Simulation summary

At the DFT-LDA level, α-quartz SiO2 (P3221) shows a volume of 12 Å³/atom. Experiment gives it a volume of 12.56 Å³/atom (diffraction).